Calculated properties

| compound | space group | case | experiment | functional | remark | result |
|---|---|---|---|---|---|---|
| Al$_{3}$MnTiHf$_{2}$ | P6mm | - | - | SCAN+rVV10 | doubtful | density of states N(E) averaged over approximately E$_{F}$ ± 0.2 eV 0.510 states/eV per atom; degree of spin polarisation around E$_{F}$ 42.55 %; largest single-site spin moment (m$_{max}$) 3.335 Bohr magnetons |
| InAlBAs3 | Cm, #8 | - | - | r2SCAN meta-GGA | - | ΔE$_{f}$ -0.21 eV per atom |
| Cu$_{2}$Pd$_{3}$ | R$\bar{3}$m | P = 8 GPa | - | MACE-MPA-0 (machine-learned potential) | - | lowest zone-center optical phonon frequency (negative if imaginary) 62.78 cm-1 |
| Ca2AgZn2 | Immm | - | - | r2SCAN meta-GGA | - | mass density 4.611 g/cc; ⟨d$_{NN}$⟩ 2.825 Å; lattice parameter a 4.681 Å; cell length b 5.204 Å; lattice parameter c 9.425 Å; average distance from the Ag site to its 4 nearest neighbors 2.693 Å |
| ZnTe | P6$_{4}$22 | shear strain of +4.5% between the [0001] and [1$\bar{1}$00] directions | unstrained ZnTe (cubic, F-43m): band gap = 2.28 eV (300 K, direct) | DFT (PBEsol) | - | calculated min. direct gap 0.436 eV |
| GaGe | Cm | - | - | HISS | - | calculated energy gap 0.00 eV |
| PbHgCu$_{2}$S$_{4}$ | I$\bar{4}$2m | P = 3 GPa | - | r2SCAN meta-GGA | - | volume strain ε$_{V}$ -4.097 % |
| Sc$_{2}$YS$_{3}$ | P$\bar{3}$m1 | - | - | DFT-LDA | - | volume 17.7 Å³ per atom |
| AlHgAgTe$_{3}$ | Cm | - | - | HSE06 hybrid DFT | - | lowest zone-center optical phonon frequency (negative if imaginary) 26.72 cm-1 |
| InAu$_{3}$ | I4/mmm | - | InAu3 (Pmmn): volume = 17.98 Å³/atom (diffraction) | r2SCAN meta-GGA | - | volume 18.4 Å³ per atom |
| WH | P6$_{3}$/mmc | -4.5% biaxial strain in (0001), no Poisson relaxation | - | DFT (PBEsol) | - | density of states N(E) averaged over approximately E$_{F}$ ± 0.2 eV 0.328 states/eV per atom; mean Fermi velocity ⟨v$_{F}$⟩ 5.195 10⁵ m/s; strain energy 92.84 meV per atom; mean in-plane normal stress in the tension-positive convention -41.99 GPa |
| WVZr | P4/nmm | - | - | HSE06 hybrid DFT | - | ΔE$_{f}$ 0.13 eV per atom |
| Ti3MoCu2 | P-3m1 | - | - | r2SCAN meta-GGA | - | ΔE$_{f}$ -0.09 eV per atom |
| Sc$_{2}$NiMg | P4/mmm | - | - | BEEF-vdW | doubtful: the cell and its end members may not have kept one structure | ΔH$_{mix}$ relative to MgSc (Pm$\bar{3}$m) and NiSc (Pm$\bar{3}$m) 121.2 meV per atom |
| ScYGe$_{2}$ | Amm2 | - | - | WC | - | density of states N(E) averaged over approximately E$_{F}$ ± 0.2 eV 0.528 states/eV per atom; mean Fermi velocity ⟨v$_{F}$⟩ 4.340 10⁵ m/s |
| ordered BeTe$_{0.25}$Se$_{0.75}$ | Amm2 | - | - | r2SCAN meta-GGA | - | direction-averaged optical dielectric constant 5.702; direction-averaged n(0) 2.388 |
| CuMo | Pmma | - | - | r2SCAN meta-GGA | - | density of states N(E) averaged over approximately E$_{F}$ ± 0.2 eV 0.685 states/eV per atom; mean Fermi velocity ⟨v$_{F}$⟩ 3.959 10⁵ m/s |
| Cu$_{5}$Ge | R32 | biaxial ε$_{∥}$ = +0.8%, (0001) plane | - | HSE06 hybrid DFT | - | lowest zone-center optical phonon frequency (negative if imaginary) 97.82 cm-1 |
| Sc3GaN4 | Pmmm | +1.6% biaxial strain in the (010) plane | - | WC | - | calculated min. direct gap 0.457 eV |
| W$_{6}$AlTa | P4/mmm | - | - | r2SCAN meta-GGA | - | mass density 17.01 g/cc; ⟨d$_{NN}$⟩ 2.746 Å; lattice parameter a 4.485 Å; lattice parameter c 6.363 Å; average distance from the Al site to its 8 nearest neighbors 2.756 Å |
| ZnHg$_{2}$MgTe$_{4}$ | P$\bar{4}$m2 | - | - | r²SCAN+SOC | - | calculated energy gap 0.49 eV |
| SnLi$_{2}$GeSe$_{2}$S$_{2}$ | Cm | - | - | DFT (PBEsol) | - | transverse wave speed c$_{T}$ in a polycrystalline solid 1.952 km s⁻¹; elastic Debye temperature θ$_{D}$ 231.0 K |
| MoTi$_{4}$ZrN$_{6}$ | P3m1 | - | - | HSE12 | - | density of states N(E) averaged over approximately E$_{F}$ ± 0.4 eV 0.332 states/eV per atom |
| Bi$_{2}$ZrCa | R$\bar{3}$m | [1$\bar{1}$00] axis strained uniaxially by +2.4% | - | HSE06 hybrid DFT | - | volume 30.1 Å³ per atom |
| KSePS | Cc | - | - | vdW-DF3-opt2 | - | volume 27.3 Å³ per atom |
| Fe$_{3}$Sr$_{2}$O$_{5}$ | Cmmm | fixed Sr$_{2}$Cu$_{3}$O$_{5}$ cell | - | PBEsol+U | - | density of states N(E) averaged over approximately E$_{F}$ ± 0.2 eV 0.103 states/eV per atom; degree of spin polarisation around E$_{F}$ 31.57 %; largest single-site spin moment (m$_{max}$) 3.711 Bohr magnetons |
| NbTa$_{2}$Ti$_{3}$C$_{6}$ | P$\bar{3}$m1 | - | - | DFT (PBEsol) | - | ΔE$_{f}$ -0.85 eV per atom |
| Na3WO3F3 | R3 | +2.4% uniaxial strain along [0001], other dimensions held | - | AM05 | - | calculated energy gap 4.40 eV |
| Mg5ZnS3Se3 | R3 | - | - | DFT (PBEsol) | - | direction-averaged optical dielectric constant 4.774; direction-averaged n(0) 2.185; birefringence (n$_{e}$ − n$_{o}$) 0.037 |
| InSbTe$_{3}$ | Cmc2$_{1}$ | - | - | HSE06+D3(BJ) | - | calculated energy gap 0.28 eV |
| Mo3WO6 | R3 | - | - | vdW-DF2 | doubtful: it includes the strain energy of another functional's geometry | ΔH$_{mix}$ relative to Mo$_{2}$O$_{3}$ (R$\bar{3}$c) and W$_{2}$O$_{3}$ (R$\bar{3}$c) -8.443 meV per atom |
| MgLaAg2Hg2 | P-3m1 | - | - | HSE06 hybrid DFT | - | ΔE$_{f}$ -0.34 eV per atom |